First-principles data

Tm$_{2}$Co$_{12}$As$_{7}$ (P$\bar{6}$, hexagonal); GGA-PBE; enthalpy of formation -0.5 eV/atom
BaPbZrNbO6 (Pmm2); SevenNet-l3i5 (machine-learned potential); enthalpy of formation -2.6 eV/atom
copper(II) oxide (P4$_{2}$/mmc, tetragonal); DFT-LDA; cell volume per atom 10 Å3/atom [measured: CuO (C2/c): volume = 9.85 Å³/atom (diffraction)]
Fe3Ni2 (C2/m); SevenNet-0 (machine-learned potential); enthalpy of formation 0.0 eV/atom
In$_{2}$Al$_{2}$NAs$_{3}$ (Pm, monoclinic); PET-OMat-S (machine-learned potential); enthalpy of formation -0.3 eV/atom
scandium orthoaluminate (R32, rhombohedral); mBJ; theoretical band gap 5.8 eV
GeSi$_{2}$O$_{6}$ (C2, monoclinic), +1% biaxial strain in the (001) plane; rigid-ion Morse (force field); cell volume per atom 14 Å3/atom
Mn$_{5}$C$_{2}$ (C2/c, monoclinic), -1.5% biaxial strain in the (001) plane; GGA-PBEsol; cell volume per atom 9 Å3/atom [measured: unstrained Mn5C2 (C2/c): volume = 9.66 Å³/atom (298 K, diffraction)]
ordered Sc$_{0.6}$In$_{0.2}$Ga$_{0.2}$N (I4mm, tetragonal); PET-OMAD-S (machine-learned potential) (remark: without LO-TO splitting); top zone-centre optical mode 700 1/cm
TaInPCl, 2D sheet, -1.5% biaxial strain in its plane; GGA-PBE; lowest zone-center optical phonon frequency (negative if imaginary) 16.79 1/cm
ordered Ga$_{0.25}$Al$_{0.75}$N (P$\bar{4}$3m, cubic); CHGNet 0.3.0 (machine-learned potential) (remark: without LO-TO splitting); top zone-centre optical mode 646 1/cm
Cu2GaAlSe4 (I-4), +3% uniaxial strain along [100], other dimensions held; GGA-PBEsol; harmonic mean of the directional hole effective masses 0.164 mₑ; E$_{strained}$ − E$_{unstrained}$ 5.523 meV/atom; uniaxial stress (+ tensile, − compressive) 2.789 GPa
Au$_{5}$CuSn$_{2}$ (Pmm2, orthorhombic); GGA-PBEsol; D(E) averaged from about 0.2 eV below to about 0.2 eV above E$_{F}$ 0.297 states/eV per atom
WO3 (Pm-3m); GGA-PBE; theoretical minimum direct band gap 1.652 eV [measured: WO3 (P21/c): smallest direct gap = 3.5 eV (direct optical gap, photoelectrochemical)]
CuPt-ordered Ga$_{0.5}$Al$_{0.5}$As; PET-MAD-S 1.6+D3(BJ) (machine-learned potential); lowest zone-center optical phonon frequency (negative if imaginary) 67.21 1/cm
PtPb3P2 (P1); BLYP (remark: doubtful: it includes the strain energy of another functional's geometry); enthalpy of formation 0.0 eV/atom